First-principles data

PBEsol+SOC gives CsLiS in P4/nmm, tetragonal a calculated lowest direct band-gap energy E<sub>dir</sub> of 2.578 eV.
sX-LDA predicts that ZrSn<sub>2</sub>S<sub>5</sub>Se in P3m1, trigonal (+1.6% biaxial strain in the (0001) plane) has a calculated lowest direct band-gap energy E<sub>dir</sub> of 1.777 eV, a strain-induced change in total energy of 5.588 meV/atom and an average in-plane stress (σ<sub>xx</sub> + σ<sub>yy</sub>)/2 (tensile > 0) of 2.480 GPa.
DD-RSH-CAM gives CdZnGeS<sub>4</sub> in I-4, tetragonal a calculated lowest direct band-gap energy E<sub>dir</sub> of 3.546 eV.
r2SCAN+D4 gives stibnite antimony trisulfide a calculated lowest direct band-gap energy E<sub>dir</sub> of 1.598 eV. When it is measured, the smallest direct gap is 1.72 eV (single crystal, direct, optical absorption).
DFT-LDA gives ordered Mg<sub>0.5</sub>Zn<sub>0.5</sub>O in Cmmm, orthorhombic (+1.5% biaxial strain in the (001) plane) a calculated lowest direct band-gap energy E<sub>dir</sub> of 2.005 eV. In the lab, Mg0.5Zn0.5O (alloy, P63mc) shows a band gap of 4.5 eV (film).
HSE06 hybrid DFT predicts that Ga<sub>2</sub>Ge<sub>2</sub>O<sub>7</sub> in C2/m, monoclinic has a calculated lowest direct band-gap energy E<sub>dir</sub> of 4.597 eV.
HSE06 hybrid DFT gives ordered Sc<sub>0.75</sub>In<sub>0.25</sub>N in Cmmm, orthorhombic a calculated lowest direct band-gap energy E<sub>dir</sub> of 1.868 eV.
HSE06 hybrid DFT gives InGa<sub>2</sub>P<sub>3</sub> in P3m1, trigonal (+0.8% biaxial strain in the (0001) plane) a calculated lowest direct band-gap energy E<sub>dir</sub> of 1.809 eV.
HSE06 hybrid DFT gives monoclinic nickel diphosphide in C2/c, monoclinic a calculated lowest direct band-gap energy E<sub>dir</sub> of 1.527 eV. As measured, it has a band gap of 0.5 eV (monoclinic, polycrystal, thermal gap, extrapolated to 0 K, resistivity versus temperature).
evGW0@r2SCAN gives ordered Cu<sub>2</sub>Sn<sub>0.5</sub>Si<sub>0.5</sub>S<sub>3</sub> in Cm, monoclinic a calculated lowest direct band-gap energy E<sub>dir</sub> of 0.906 eV. Measurements on Cu2Sn0.5Si0.5S3 (alloy, Cc) find a band gap of 1.4 eV.
GGA-PBEsol predicts that InAl<sub>2</sub>NP<sub>2</sub> in Imm2, orthorhombic has a calculated lowest direct band-gap energy E<sub>dir</sub> of 0.842 eV.
r2SCAN meta-GGA gives sphalerite (zinc sulfide) (-2% biaxial strain in the (110) plane) a calculated lowest direct band-gap energy E<sub>dir</sub> of 2.730 eV. When unstrained ZnS (zincblende, F-43m) is measured, the band gap is 3.66 eV (300 K).
PBEsol+D3 gives GaS in R-3m (+2.25% shear strain between [1-100] and [0001]) a calculated lowest direct band-gap energy E<sub>dir</sub> of 1.501 eV. Experimentally, GaS (3-layer polytype, R-3m) has a band gap of 2.55 eV (film, room-temperature photoluminescence).
DD-r2SCANH predicts that Zn<sub>2</sub>Al<sub>2</sub>O<sub>5</sub> in Ima2, orthorhombic has a calculated lowest direct band-gap energy E<sub>dir</sub> of 5.349 eV.
N12-SX predicts that SrGa<sub>4</sub>O<sub>7</sub> in C2/c, monoclinic (-0.8% uniaxial strain along [001]) has a calculated lowest direct band-gap energy E<sub>dir</sub> of 4.588 eV.
HISS+SOC gives Li<sub>2</sub>SnI<sub>4</sub> in C2/m, monoclinic a calculated lowest direct band-gap energy E<sub>dir</sub> of 3.228 eV.